Simulation summary

Within GFN1-xTB (tight binding), InB₇N₈ [Amm2, #38] (P = 4 GPa) is found to have an average volume per atom of 9.3 Å³ per atom. Within GGA-PBE, AuHgPb8 [C222] (+1.5% biaxial strain in the (010) plane) is found to have a lattice constant a of 7.354 Å, a lattice parameter b of 12.15 Å, a c of 7.068 Å, a volumetric mass density of 10.81 g cm⁻³, an average distance from each atom to its closest neighbor of 3.029 Å and a d_min(Hg–first shell) of 3.133 Å. the Au-Ag compound AuAg₃ [Pmmn, #59] (under uniaxial strain of +2.4% in the [010] direction) was studied in GGA-PBEsol (remark: doubtful), where its strain energy equals 3.844 meV per atom. Within GGA-PBE, ZrO2 [P42/nmc] (+3% uniaxial strain along [110]) is found to have an effective mass of electrons of 0.76 m0. Within WC, the Lu-In-Zn compound Lu₂In₃Zn₃ [Pmm2, #25] is found to have a formation energy from the elements of -0.29 eV/atom. WTiS3Se [P3m1] (at 3 GPa) was studied in GFN1-xTB (tight binding), where its average volume per atom equals 16.3 Å³ per atom. PbRbI₂Br [Pmmm, #47] (input symmetry: Pmmm, pressure: 1.5 GPa) was studied in GGA-PBEsol, where its computed band gap Eg equals 1.72 eV. Within GGA-PBE, MnLiSeTe [Cm, #8] (uniaxial strain ∥ [100]: +3%, transverse dimensions constant) is found to have a magnetization M of 0.00 μ_B/atom. AlGaAsSb [Pmm2, #25] (under uniaxial strain of +2% in the [100] direction) was studied in MACE-MPA-0 (machine-learned potential), where its strain energy equals 2.581 meV per atom and its uniaxial tensile stress (negative in compression) equals 1.542 GPa. Within GGA-PBEsol, cubic perovskite strontium ferrate(IV) [Pm3̄m, #221] is found to have a formation energy from the elements of -2.11 eV/atom. the barium lutetium cobalt oxide BaLu₂Co₂O₇ [C2/m, #12] was studied in PBE+U, where its maximum site-projected spin moment equals 2.120 Bohr magnetons. TiNbRu2 [P4/mmm] was studied in revPBE, where its density of electronic states g(E) within roughly 0.2 eV on either side of the Fermi level equals 0.753 states/eV per atom and its average vF equals 3.523 10⁵ m/s. the Ru-Cu-Al compound RuCuAl₂ [P4/mmm, #123] was studied in LDA, where its formation energy from the elements equals -0.51 eV/atom. α-Ga₄GeO₈ [C2/m, #12] was studied in GGA-PBE, where its average volume per atom equals 11.5 Å³ per atom. As measured, it has a volume of 10.84 Å³/atom (diffraction). Within PBE+D3(BJ), Mo2S3Te [P3m1] (+1.5% uniaxial strain along [0001], other dimensions held) is found to have an average distance from each atom to its closest neighbor of 2.460 Å, a d_min(S–first shell) of 2.398 Å and a maximum first-shell bond length around sulfur of 2.421 Å. the copper manganese oxide CuMnO₂ [P1̄, #2] (under uniaxial strain of +3% in the [001] direction) was studied in GGA-PBEsol, where its magnetization M equals 0.00 μ_B/atom. A two-dimensional (2D) nanosheet of indium monosulfide (+3% uniaxial strain along the shortest lattice vector) was studied in HSE06@PBE, where its computed minimum vertical band gap equals 2.637 eV. Within GGA-PBE, the Ti-Ta-Co compound TiTaCo₆ [P4/mmm, #123] (+1.5% (100) biaxial strain) is found to have a c of 7.359 Å, a volumetric mass density of 9.994 g cm⁻³, an average distance from each atom to its closest neighbor of 2.548 Å, a d_min(Ti–first shell) of 2.541 Å, a maximum first-shell bond length around titanium of 2.584 Å and a lattice strain Δd/d0 of the (100) planes of -1.765 %. the indium gallium aluminum oxide InGa₂AlO₆ [Cm, #8] was studied in MACE-MPA-0 (machine-learned potential), where its bulk modulus equals 141 GPa. cubic Laves phase PbAu₂ (+2.4% (110) biaxial strain) was studied in EAM (force field) (remark: without LO-TO splitting), where its maximum zone-center phonon frequency (no LO-TO splitting) equals 125 1/cm. the tantalum tungsten selenide TaWSe₄ [C2/m, #12] (-1.5% (100) biaxial strain) was studied in PBE+D3(BJ), where its lattice constant a equals 26.04 Å, its lattice parameter b equals 3.304 Å, its c equals 5.724 Å, its volumetric mass density equals 9.407 g cm⁻³, its average distance from each atom to its closest neighbor equals 2.545 Å and its d_min(W–first shell) equals 2.538 Å. In the lab, unstrained W0.50Ta0.50Se2 (alloy, CdCl2 type, R-3m) shows a density of 8.999 g/cm³ (powder, X-ray density). Within GGA-PBE, InGaAlP3 [P3m1] (P3m1 order with 33% unlike pairs) is found to have an average volume per atom of 22.6 Å³ per atom. Within GGA-PBEsol, InNaO [P4/mmm] (-2.4% biaxial strain in the (001) plane) is found to have a computed band gap Eg of 0.00 eV. ordered Hf₀.₅Ti₀.₅Ni₃ [P6̄m2, #187] was studied in GGA-PBE, where its average volume per atom equals 12.3 Å³ per atom. In₂NP [Pmc2₁, #26] was studied in PBE+D4, where its Voigt–Reuss–Hill shear modulus equals 35.95 GPa, its Young's modulus (Voigt–Reuss–Hill average) equals 94.98 GPa, its Hill-averaged Poisson ratio equals 0.321, its empirically predicted hardness HV equals 5.429 GPa, its polycrystalline longitudinal elastic wave velocity vl equals 4.938 km s⁻¹ and its transverse sound velocity vt of the polycrystalline aggregate equals 2.535 km s⁻¹. Within GGA-PBEsol, the cesium thallium manganese chloride Cs₂TlMnCl₆ [Fm3̄m, #225] is found to have a magnetization M of 0.40 μ_B/atom. Within GGA-PBEsol, the tungsten molybdenum silicide W₂MoSi₆ [C222, #21] (+1% (001) biaxial strain) is found to have a maximum first-shell bond length around tungsten of 2.689 Å and a lattice strain Δd/d0 of the (001) planes of -0.624 %. InGa2AlAs4 [R3m] (-1% uniaxial strain along [0001]) was studied in PBE+D4, where its strain energy equals 0.897 meV per atom and its uniaxial tensile stress (negative in compression) equals -1.167 GPa. the Ir-Ni compound IrNi₂ [I4/mcm, #140] was studied in revPBE (remark: doubtful: it includes the strain energy of another functional's geometry), where its formation energy from the elements equals 0.37 eV/atom. indium arsenide [P6₃/mmc, #194] was studied in GGA-PBEsol, where its average volume per atom equals 22.9 Å³ per atom. When InAs (F-43m) is measured, the volume is 27.79 Å³/atom (diffraction). the cobalt nickel silicide CoNi₃Si₄ [Pm, #6] was studied in GGA-PBE, where its density of electronic states g(E) within roughly 0.2 eV on either side of the Fermi level equals 0.303 states/eV per atom. PtHfS₂Se₂ [P2/m, #10] was studied in PBE+D3(BJ), where its formation energy from the elements equals -0.89 eV/atom.